ordered Cd0.625Zn0.375Se in Cm, neutral vacant Se site (site 8 of 8), 32-atom supercell | HSE06 | theoretical widest gap near the Fermi level 1.782 eV | theoretical gap between filled and empty levels 1.782 eV
Ga6AlAs7 in I-4m2 | PBE0 | theoretical widest gap near the Fermi level 2.050 eV | theoretical gap between filled and empty levels 2.050 eV
Hf2N2Se in P63/mmc, Ge replacing N, substituted fraction x = 1/16 | HSE06 | theoretical widest gap near the Fermi level 0.496 eV | theoretical gap between filled and empty levels 0.496 eV | net spin moment of the cell 1 μB | largest spin moment on one atom 0.211 μB
Ge2O8TiZr in Cmm2, Pd replacing Ge (site 1 of 2), substituted fraction x = 1/4 | r2SCAN | theoretical widest gap near the Fermi level 1.280 eV | theoretical gap between filled and empty levels 1.280 eV
ordered GeS0.25Se0.75 in Pm, Ga replacing Ge (site 3 of 4), 6.25% Ga substitution | PBE0 (remark: doubtful: a hybrid seldom loses a moment, so this one has probably kept a false state from its start) | theoretical widest gap near the Fermi level 0.999 eV | theoretical gap between filled and empty levels 0.000 eV | net spin moment of the cell 0.000 μB | largest spin moment on one atom 0.000 μB [experimental value: GeS0.25Se0.75 (alloy, Pnma): band gap = 1.27 eV (nanostructure, diffuse reflectance)]
In4P2AsSb in I-42m | mBEEF | theoretical widest gap near the Fermi level 0.302 eV | theoretical gap between filled and empty levels 0.302 eV
GeInTe3, 2D slab | rSCAN | theoretical widest gap near the Fermi level 1.240 eV | theoretical gap between filled and empty levels 1.240 eV
Ga2SiSe in I-42d, As substituting for Se, 1 in 16 | vdW-DF2 | theoretical widest gap near the Fermi level 0.756 eV | theoretical gap between filled and empty levels 0.000 eV
BaBiO3 in R3, Sb substituting for Bi (site 2 of 2), 1 in 8 | HSE06 | theoretical widest gap near the Fermi level 2.816 eV | theoretical gap between filled and empty levels 2.816 eV
MoS3SeW in Imm2, neutral vacant W site, 24-atom supercell | DD-RSH-CAM | theoretical widest gap near the Fermi level 0.314 eV | theoretical gap between filled and empty levels 0.314 eV
alpha-divanadium pentoxide in Pmmn, As replacing vanadium, 12.5% As substitution | DD-RSH-CAM | theoretical widest gap near the Fermi level 4.175 eV | theoretical gap between filled and empty levels 4.175 eV [experimental value: undoped V2O5 (orthorhombic, Pmmn): optical gap = 2.2 eV (single crystal, optical absorption edge)]
Bi2O7Sr2 in Imma, Sb replacing Bi (site 1 of 2), substituted fraction x = 1/8 | RS-DDH | theoretical widest gap near the Fermi level 2.252 eV | theoretical gap between filled and empty levels 2.252 eV
Mo3S9SeW2, neutral Se-on-S antisite (site 1 of 9) in a sheet, 30-atom supercell | HSE06 | theoretical widest gap near the Fermi level 2.237 eV | theoretical gap between filled and empty levels 2.237 eV
Bi2Sb4Te9 in P3m1 | DD-RSH-CAM | theoretical widest gap near the Fermi level 0.402 eV | theoretical gap between filled and empty levels 0.402 eV
Br3Cu2Rb in Cmcm, I replacing Br (4-fold site), substituted fraction x = 1/12 | B3LYP | theoretical widest gap near the Fermi level 3.470 eV | theoretical gap between filled and empty levels 3.470 eV
tristrontium diphosphide (Sr3P2) in P-3m1, neutral H interstitial, 30-atom supercell | AK13 | theoretical widest gap near the Fermi level 2.110 eV | theoretical gap between filled and empty levels 0.000 eV
CsFeCl4 in Pnma, neutral Fe vacancy, 24-atom cell | DD-r2SCANH | theoretical widest gap near the Fermi level 4.199 eV | theoretical gap between filled and empty levels 4.199 eV | net spin moment of the cell 16 μB | largest spin moment on one atom 4.180 μB
CsY2F7 in Cmmm, neutral F vacancy (site 2 of 3), 40-atom cell | r2SCANh | theoretical widest gap near the Fermi level 5.356 eV | theoretical gap between filled and empty levels 1.775 eV | net spin moment of the cell 1 μB | largest spin moment on one atom 0.053 μB
2H-stannic sulfide, Cu replacing Sn, substituted fraction x = 1/9 | HSE06 | theoretical widest gap near the Fermi level 0.741 eV | theoretical gap between filled and empty levels 0.000 eV | net spin moment of the cell 1 μB | largest spin moment on one atom 0.356 μB [experimental value: undoped SnS2 (P-3m1): band gap = 2.28 eV (single crystal, 300 K, indirect, XPS and IPES)]
F6NiRh in R-3, neutral vacant Rh site, 32-atom supercell | r2SCAN+rVV10 | theoretical widest gap near the Fermi level 0.590 eV | theoretical gap between filled and empty levels 0.000 eV
silver indium ditelluride (AgInTe2) in I-42d, Au replacing In, substituted fraction x = 1/8 | TASK | theoretical widest gap near the Fermi level 0.777 eV | theoretical gap between filled and empty levels 0.000 eV [experimental value: undoped AgInTe2 (I-42d): band gap = 1.03 eV]
H-type lanthanum pyrosilicate, In replacing La (site 1 of 4), substituted fraction x = 1/8 | HSE06 | theoretical widest gap near the Fermi level 5.293 eV | theoretical gap between filled and empty levels 5.293 eV
Mg3S5Se3Zn5 in Pm | r2SCAN+D3(BJ) | theoretical widest gap near the Fermi level 2.411 eV | theoretical gap between filled and empty levels 2.411 eV
ZrI3 in P-31m | MN12-SX | theoretical widest gap near the Fermi level 0.446 eV
Cd2MgO8Zn5 in Pm, neutral vacant O site (site 2 of 8), 32-atom supercell | DD-r2SCANH | theoretical widest gap near the Fermi level 1.423 eV | theoretical gap between filled and empty levels 1.423 eV
hexagonal WO3 in P6/mmm, Ti substituting for W, 11.1% Ti | PBEsol | theoretical widest gap near the Fermi level 0.671 eV | theoretical gap between filled and empty levels 0.000 eV [experimental value: WO3 (hexagonal, P6/mmm): band gap = 2.74 eV (nanostructure, UV-vis diffuse reflectance)]
AsBO5Pb in P31, neutral native B interstitial, 24-atom supercell | HSE06 (remark: doubtful: a hybrid seldom loses a moment, so this one has probably kept a false state from its start) | theoretical widest gap near the Fermi level 2.339 eV | theoretical gap between filled and empty levels 0.000 eV | net spin moment of the cell 0.000 μB | largest spin moment on one atom 0.000 μB
ordered Ge0.4375Si0.5625 in Cm, P replacing Si (site 7 of 9), 3.7% P substitution | optB88-vdW (remark: doubtful: the result may owe much to the strain of another method's geometry) | theoretical widest gap near the Fermi level 0.570 eV
Mg2GeO4 in Fd-3m, Pb substituting for Mg, 1 in 16 | PBE0 | theoretical widest gap near the Fermi level 3.816 eV | theoretical gap between filled and empty levels 3.816 eV [experimental value: Mg2GeO4 (spinel, Fd-3m): optical gap = 5.1 eV (film, spectroscopic ellipsometry)]
Ba4As2ClI in P2/m, neutral Cl vacancy, 32-atom cell | HSE06 (remark: doubtful: a hybrid seldom loses a moment, so this one has probably kept a false state from its start) | theoretical widest gap near the Fermi level 1.330 eV | theoretical gap between filled and empty levels 0.000 eV | net spin moment of the cell 0.000 μB | largest spin moment on one atom 0.000 μB
CaTlTeI in R3m, neutral Ca vacancy, 28-atom cell | r2SCAN+rVV10 (remark: doubtful: the moment doesn't fit the electron count, so bands are partly filled on this k-mesh) | theoretical widest gap near the Fermi level 2.150 eV | theoretical gap between filled and empty levels 0.000 eV
SnGe2Si5 in Amm2, C substituting for Sn, 1 in 4 | HISS+SOC | theoretical widest gap near the Fermi level 1.017 eV | theoretical gap between filled and empty levels 1.017 eV